[r²SCAN] Cd2Be2SeTe3 [P3m1, No. 156]: volume = 27 Å³ per atom
[SevenNet-0 (machine-learned potential)] UCr2 [Imma, No. 74]: volume = 15 Å³ per atom
[PET-OMat-S (machine-learned potential)] FeNi2Te4 [C2/m, No. 12]: volume = 20 Å³ per atom
[HSE] ZrIr6Al [P4/mmm, No. 123], -1% [001] uniaxial strain: volume = 15 Å³ per atom
[r2SCAN+rVV10] TaNbPd6 [P-6m2, No. 187]: volume = 15 Å³ per atom
[MS1] NbW6Al [R-3m, No. 166]: volume = 16 Å³ per atom
[PET-OMAD-S (machine-learned potential)] Ga5Al2N7 [Imm2, No. 44], Imm2 ordering, 48% unlike pairs: volume = 11 Å³ per atom
[r2SCAN+D3(BJ)] SnH3Br [Cmc21, No. 36]: volume = 19 Å³ per atom
[SevenNet-l3i5 (machine-learned potential)] molybdenum phosphide (MoP) [I41md, No. 109]: volume = 14 Å³ per atom [expt.: MoP (P-6m2): volume 14.35 Å³/atom (diffraction)]
[MEAM (force field)] rock-salt aluminum nitride, -2% [110] uniaxial strain: volume = 8 Å³ per atom [expt.: unstrained AlN (P63mc): volume 10.43 Å³/atom (diffraction)]
[r²SCAN] ZrTa3Pt2Ge4 [P-1, No. 2]: volume = 17 Å³ per atom
[BLYP] LaPt2Ga [P63/mmc, No. 194]: volume = 22 Å³ per atom
[GGA-PBEsol] Y2TaCo2 [Immm, No. 71]: volume = 19 Å³ per atom
[GGA-PBEsol] Ge2Si5 [R3m, No. 160]: volume = 21 Å³ per atom
[GGA-PBEsol] TiNb2Mn3 [P4/mmm, No. 123], +2.4% [001] uniaxial strain: volume = 14 Å³ per atom
[r2SCAN-L] HfNi3Si4 [Pm, No. 6], (010)-plane biaxial strain: -4.5%: volume = 13 Å³ per atom